Simulation summary

Sc3AlO6 in R3; DFT (PBE); ΔH_f: -3.35 eV per atom
hexagonal La2O3; MACE-MPA-0 (machine-learned potential); lowest optical-branch frequency at the BZ center (negative for an imaginary mode): 91.13 cm⁻¹
Ga2SeTe in P3m1, #156; DFT (LDA); theoretical band gap E_g: 0.33 eV [experiment: GaTe0.5Se0.5 (alloy, monoclinic, C2/m): band gap = 1.8 eV (nanostructure, photoluminescence)]
Sb2Te3, sheet, +1.5% biaxial strain in its plane; DFT (PBEsol); nearest-neighbor distance averaged over all atoms: 3.019 Å; vertical height h between the lowest and highest atoms: 7.224 Å; smallest first-neighbour distance of antimony: 2.988 Å; longest center-to-vertex distance in the Sb coordination polyhedron: 3.144 Å
BaMg2Bi2 in P-3m1, -3% biaxial strain in the (0001) plane; DFT (PBE) (remark: doubtful); theoretical band gap E_g: 0.47 eV
AgTl4 in Im-3m, #229, P = 2 GPa; DFT (r2SCAN) (remark: doubtful); density of states N(E) averaged over approximately E_F ± 0.2 eV: 0.439 states/eV per atom
zinc-blende GaP, shear strain of +1.5% between the [110] and [001] directions; DFT (PBEsol); lowest optical-branch frequency at the BZ center (negative for an imaginary mode): 354.3 cm⁻¹
stannite Cu2S4SnZn, ε_biax = +0.75% in the (110) plane; DFT (PBEsol); lattice constant a: 5.378 Å; c: 10.85 Å; ρ_calc: 4.652 g/cm³; nearest-neighbor distance averaged over all atoms: 2.307 Å; smallest first-neighbour distance of zinc: 2.339 Å; longest center-to-vertex distance in the Zn coordination polyhedron: 2.346 Å [experiment: unstrained Cu2S4SnZn (kesterite, I-42m): a = 5.427, c = 10.848 Å (powder, X-ray diffraction), density = 4.567 g/cm³ (powder, X-ray density, X-ray diffraction)]
GePt4Si in P-6m2, #187, P = 6 GPa; DFT (PBE); average volume per atom: 15.0 Å^3/atom
TaRuO4 in Cmmm; DFT (PBE); magnetization M: 0.16 μB/atom
GeSi9 in I-4, #82; DFT (PBEsol); directional harmonic mean hole mass ⟨1/m_h*⟩⁻¹: 0.210 mₑ
AsIn2P in P-4m2, #115; LAK; theoretical min. direct gap: 0.752 eV
Hf2O9Pb3Zr in P4mm, #99; rev-vdW-DF2; average volume per atom: 14.4 Å^3/atom
InGaO3 in P63/mmc, +0.8% biaxial strain in the (0001) plane; PBE0@PBE; theoretical band gap E_g: 3.47 eV [experiment: unstrained InGaO3 (β-Ga2O3 type, C2/m): band gap = 3.3 eV (approximate)]
Ga2InO6Sc in P-3m1, #164, ε_biax = -1% in the (10-10) plane; mBJ; theoretical band gap E_g: 4.24 eV
PPbSbSn in R3m, #160; PBE+D3(BJ); average electron effective mass: 0.36 mₑ
Ni3Sn in Fm-3m, #225; DFT (PBEsol); ΔH_f: -0.18 eV per atom [experiment: Ni3Sn (P63/mmc): formation enthalpy = -97.3 kJ/mol (298 K)]
Zr5SnN6 in C2/m; DFT (r2SCAN); density of states N(E) averaged over approximately E_F ± 0.4 eV: 0.331 states/eV per atom
Au3Gd2RbTe5 in Cmcm, #63; PBE+U; largest on-site spin moment: 6.890 μB
Ta2WN3 in P3; DFT (PBEsol); average volume per atom: 11.0 Å^3/atom
Sc2TiSiO7 in Cm, +1% uniaxial strain along [100]; DFT (PBEsol) (remark: doubtful); average electron effective mass: 2.95 mₑ
PtSiZr in P4222, #93, -0.5% [100] uniaxial strain; DFT (PBEsol); average volume per atom: 19.0 Å^3/atom [experiment: unstrained PtSiZr (Pnma): volume = 16.17 Å³/atom (295 K, diffraction)]
hexagonal close-packed Ag; PET-OMat-S (machine-learned potential) (remark: without LO-TO splitting); highest-frequency Γ mode without LO–TO splitting: 158 cm⁻¹
La2TiMnO6 in Fm-3m; DFT (PBE); density of states N(E) averaged over approximately E_F ± 0.2 eV: 0.281 states/eV per atom; spin polarisation in the vicinity of the Fermi level: -90.67 %; largest on-site spin moment: 1.480 μB